DFT results

orthorhombic NiYb (Pnma, No. 62) was studied in r2SCAN (remark: the magnetic order is undecided), where its largest atomic moment equals 0.33 μB, its magnetisation equals 0.00 T, its size of the spin polarisation at Fermi level equals 0.0 % and its lead of parallel spins over the best other order equals -2 meV per magnetic atom.
triclinic Co2Cs3F9 (P1, No. 1) was studied in r²SCAN+U (remark: the magnetic order is undecided), where its largest atomic moment equals 3.06 μB, its magnetisation equals 0.36 T and its lead of parallel spins over the best other order equals 0.0 meV per magnetic atom.
MnCoBe2 (Fm-3m) was studied in r2SCAN, where its largest atomic moment equals 2.96 μB, its magnetisation equals 1.05 T, its size of the spin polarisation at Fermi level equals 37 % and its lead of parallel spins over the best other order equals 170 meV per magnetic atom.
Within r²SCAN+rVV10, cubic CeNaCs2Cl6 (Fm-3m, No. 225) (remark: the magnetic order is undecided) is found to have a largest atomic moment of 0.99 μB, a magnetisation of 0.04 T and a lead of parallel spins over the best other order of 0.0 meV per magnetic atom.
Within r2SCAN, monoclinic GaMnLa2O6 (C2/m, No. 12) is found to have a largest atomic moment of 3.23 μB, a magnetisation of 0.00 T and a lead of parallel spins over the best other order of -2 meV per magnetic atom.
Within BEEF-vdW, L21 AlCrMn2 is found to have a largest atomic moment of 1.17 μB, a magnetisation of 0.25 T and a size of the spin polarisation at Fermi level of 92 %.
Within r2SCAN, ZrMn6Ga6 (Amm2) is found to have a largest atomic moment of 3.28 μB, a magnetisation of 0.00 T and a size of the spin polarisation at Fermi level of 0.0 %.
orthorhombic BeMn3Sc2 (Pmma, No. 51) was studied in r2SCAN, where its largest atomic moment equals 3.40 μB, its magnetisation equals 0.00 T and its size of the spin polarisation at Fermi level equals 0.0 %.
Within r²SCAN+U, monoclinic CoNiF6 (P21/c, No. 14) is found to have a largest atomic moment of 3.09 μB, a magnetisation of 0.00 T and a lead of parallel spins over the best other order of -18 meV per magnetic atom.
Within r2SCAN, Fe2O3 (P-31c) (remark: the magnetic order is undecided) is found to have a largest atomic moment of 3.89 μB, a magnetisation of 1.11 T and a lead of parallel spins over the best other order of -246 meV per magnetic atom. In the lab, Fe2O3 (α, R-3c) shows an ordered moment of 4.9 μB (for Fe, 4.2 K). In the lab, Fe2O3 (γ, cubic spinel structure, Fd-3m) shows a saturation magnetisation of 0.503 T (powder).
monoclinic Mn3Cd2O8 (C2/m, No. 12) was studied in r2SCAN, where its largest atomic moment equals 2.54 μB, its magnetisation equals 0.00 T and its lead of parallel spins over the best other order equals -2 meV per magnetic atom.
orthorhombic MnSbS2Cl (Pnma, No. 62) was studied in r²SCAN+rVV10, where its largest atomic moment equals 4.25 μB, its magnetisation equals 0.00 T and its lead of parallel spins over the best other order equals -67 meV per magnetic atom.
Within r²SCAN+U+rVV10, monoclinic VCrI2Br2 (C2/c, No. 15) (remark: the magnetic order is undecided) is found to have a largest atomic moment of 3.61 μB, a magnetisation of 0.00 T and a lead of parallel spins over the best other order of 0.0 meV per magnetic atom.
hexagonal TlPdGd (P-62m, No. 189) was studied in r2SCAN, where its largest atomic moment equals 7.14 μB, its magnetisation equals 1.28 T, its size of the spin polarisation at Fermi level equals 13 % and its lead of parallel spins over the best other order equals 3 meV per magnetic atom.
Within PBE, hexagonal Rh3CeB2 (P6/mmm, No. 191) is found to have a largest atomic moment of 0.63 μB, a magnetisation of 0.10 T, a size of the spin polarisation at Fermi level of 44 % and a lead of parallel spins over the best other order of 2 meV per magnetic atom. Measurements on it find an ordered moment of 0.56 μB (for Ce, polarized neutron diffraction) and a saturation moment per atom of 0.075 μB (hexagonal CeCo3B2-type, magnetic susceptibility).
ScVBO4 (Pnma) was studied in r2SCAN, where its largest atomic moment equals 2.09 μB, its magnetisation equals 0.00 T and its lead of parallel spins over the best other order equals -21 meV per magnetic atom.
tetragonal ordered Ba0.5Sr0.5CoO2 (I-4, No. 82) was studied in r²SCAN+U, where its largest atomic moment equals 2.47 μB, its magnetisation equals 0.00 T and its lead of parallel spins over the best other order equals -17.5 meV per magnetic atom.
Within r²SCAN+rVV10, MnBr2 (R-3m) is found to have a largest atomic moment of 4.49 μB, a magnetisation of 0.00 T and a lead of parallel spins over the best other order of -4 meV per magnetic atom. As measured, MnBr2 (CdI2 type, P-3m1) has an ordered moment of 5 μB (for Mn).
tetragonal InFeTaHf5 (P4mm, No. 99) was studied in r2SCAN, where its largest atomic moment equals 1.54 μB, its magnetisation equals 0.04 T, its size of the spin polarisation at Fermi level equals 7 % and its lead of parallel spins over the best other order equals 0.0 meV per magnetic atom.
tetragonal Al2Au2U (P4/nmm, No. 129) was studied in r2SCAN, where its largest atomic moment equals 2.67 μB, its magnetisation equals 0.00 T, its size of the spin polarisation at Fermi level equals 0.0 % and its lead of parallel spins over the best other order equals -36 meV per magnetic atom.
Hg2FeWO6 (P-1) was studied in r²SCAN+U, where its largest atomic moment equals 3.98 μB, its magnetisation equals 0.00 T and its lead of parallel spins over the best other order equals -28 meV per magnetic atom.
cubic InPdFe6N2 (Fm-3m, No. 225) was studied in r2SCAN (remark: the magnetic order is undecided), where its largest atomic moment equals 2.46 μB, its magnetisation equals 1.55 T, its size of the spin polarisation at Fermi level equals 84 % and its lead of parallel spins over the best other order equals 1 meV per magnetic atom.
Within PBE, monoclinic Mn2Li10O7 (C2, No. 5) is found to have a largest atomic moment of 3.84 μB and a magnetisation of 0.64 T.
tetragonal Mn3Sr4O8Cl2 (I4/mmm, No. 139) was studied in r2SCAN, where its largest atomic moment equals 3.07 μB, its magnetisation equals 0.00 T and its lead of parallel spins over the best other order equals -14 meV per magnetic atom.
Within r2SCAN, tetragonal SnCrCu2S4 (I-42m, No. 121) (remark: the magnetic order is undecided) is found to have a largest atomic moment of 3.32 μB, a magnetisation of 0.29 T and a lead of parallel spins over the best other order of 2 meV per magnetic atom.
hexagonal VBaO3 (P63/mmc, No. 194) was studied in r2SCAN, where its largest atomic moment equals 0.84 μB, its magnetisation equals 0.18 T, its size of the spin polarisation at Fermi level equals 100 % and its lead of parallel spins over the best other order equals 33 meV per magnetic atom.
UPdAs2 (P4/nmm) was studied in r2SCAN, where its largest atomic moment equals 1.92 μB and its size of the spin polarisation at Fermi level equals 54 %. Experiment gives UPdAs2 (P4/nmm) an ordered moment of 1.69 μB (for U, 8.7 K, neutron diffraction).
Within r²SCAN+rVV10, hexagonal UPa3Sb5 (P63/mcm, No. 193) is found to have a largest atomic moment of 2.61 μB, a magnetisation of 0.36 T, a size of the spin polarisation at Fermi level of 90 % and a lead of parallel spins over the best other order of 19 meV per magnetic atom.
Within r²SCAN+U, orthorhombic CrKF5 (Immm, No. 71) is found to have a largest atomic moment of 1.60 μB, a magnetisation of 0.00 T and a lead of parallel spins over the best other order of -7.8 meV per magnetic atom.
Within r2SCAN, orthorhombic FeK3O4 (Pnma, No. 62) (remark: the magnetic order is undecided) is found to have a largest atomic moment of 2.05 μB, a magnetisation of 0.26 T and a lead of parallel spins over the best other order of 1 meV per magnetic atom.
Within r2SCAN, antiperovskite CuCo3N is found to have a largest atomic moment of 1.57 μB, a magnetisation of 1.11 T, a size of the spin polarisation at Fermi level of 50 % and a lead of parallel spins over the best other order of 78 meV per magnetic atom.
CdCl2-type CoCl2 was studied in r²SCAN+rVV10, where its largest atomic moment equals 2.60 μB, its magnetisation equals 0.00 T and its lead of parallel spins over the best other order equals -1 meV per magnetic atom. In the lab, it shows an ordered moment of 3.1 μB (rhombohedral, for Co, neutron diffraction).